Computed values

monoclinic CaLa₂TiO₆ in P2₁/c by r2SCAN meta-GGA -> atomic volume 13.6 Å³/atom
monoclinic Ag₄Zn₇Al in Cm by r2SCAN meta-GGA -> atomic volume 15.6 Å³/atom
Sr3Au4Ga2 in C2/m by r2SCAN meta-GGA -> atomic volume 24.6 Å³/atom
orthorhombic Sc₂AgGa₃ in Pmm2 by r2SCAN meta-GGA -> atomic volume 18.0 Å³/atom
BaLa2CoS5 in I4/mcm by r2SCAN meta-GGA -> atomic volume 24.1 Å³/atom [expt.: volume = 23.61 Å³/atom (diffraction)]
rhombohedral BaSrCoWO₆ in R3m by r2SCAN+U -> atomic volume 13.0 Å³/atom
hexagonal Hf₃Rh₂CuAl₃ in P6̄2m by r2SCAN meta-GGA -> atomic volume 16.6 Å³/atom
rhombohedral Zr₃Fe₈Sn in R3m by r2SCAN meta-GGA -> atomic volume 14.8 Å³/atom
orthorhombic Y₃Au₂Ga₇ in Cmmm by r2SCAN meta-GGA -> atomic volume 19.8 Å³/atom
K3Ag3Nb2S8 in C2/c by r2SCAN+rVV10 -> atomic volume 26.8 Å³/atom
monoclinic La₆CoNi₂ in P2₁/c by r2SCAN meta-GGA -> atomic volume 28.9 Å³/atom
ScNbGe in P4/nmm by r2SCAN meta-GGA -> atomic volume 19.0 Å³/atom
tetragonal ordered BiOI₀.₅Br₀.₅ in P4mm by r2SCAN+rVV10 -> atomic volume 22.7 Å³/atom
rhombohedral AgCoS₂ in R3̄m by r2SCAN meta-GGA -> atomic volume 17.2 Å³/atom
Y3ReO7 in C2221 by r2SCAN meta-GGA -> atomic volume 13.2 Å³/atom
orthorhombic PuCoGeH₂ in Cmcm by r2SCAN meta-GGA -> atomic volume 11.7 Å³/atom
orthorhombic HfCuZn in Immm by r2SCAN meta-GGA -> atomic volume 15.6 Å³/atom
monoclinic Na₃Ce₂ScSe₆ in C2/m by r2SCAN+rVV10 -> atomic volume 25.8 Å³/atom
monoclinic KAgScCl₆ in C2 by r2SCAN+rVV10 -> atomic volume 27.8 Å³/atom
AgPu2F8 in C2/m by r2SCAN meta-GGA -> atomic volume 14.5 Å³/atom
BaRh2O6 in P-31m by r2SCAN meta-GGA -> atomic volume 14.7 Å³/atom
monoclinic Na₃YPu₂Se₆ in C2/m by r2SCAN+rVV10 -> atomic volume 26.0 Å³/atom
hexagonal ordered NiSb₀.₇₅As₀.₂₅ in P6̄m2 by r2SCAN meta-GGA -> atomic volume 16.4 Å³/atom
hexagonal Y₁₀RuGa₃ in P6₃/mmc by r2SCAN meta-GGA -> atomic volume 27.0 Å³/atom
GdErH2I4 in P-6m2 by r2SCAN+rVV10 -> atomic volume 26.4 Å³/atom
hexagonal Y₃GaN₂ in P6₃/mmc by r2SCAN meta-GGA -> atomic volume 18.0 Å³/atom
trigonal Rb₃BiPa₂O₉ in P3̄m1 by r2SCAN meta-GGA -> atomic volume 16.2 Å³/atom
tetragonal FeIr₂ in I4₁/amd by r2SCAN meta-GGA -> atomic volume 13.7 Å³/atom
Y2Ga3Al2 in Cmcm by r2SCAN meta-GGA -> atomic volume 20.0 Å³/atom
trigonal CaCoRuO₆ in P312 by r2SCAN+U -> atomic volume 11.9 Å³/atom
monoclinic ZnPdF₄ in C2/c by r2SCAN meta-GGA -> atomic volume 12.3 Å³/atom
Rh4GaAs in Pmc21 by r2SCAN meta-GGA -> atomic volume 14.0 Å³/atom